Formula & Symmetry & Functional & Maximum Pourbaix decomposition energy per Fe atom at pH 0 from −0.2 to 0.2 V [eV] \\
\hline
FeSe & P4/nmm & derived from a Pourbaix diagram (r²SCAN, with tabulated energies of ions and oxides) & 0.93 \\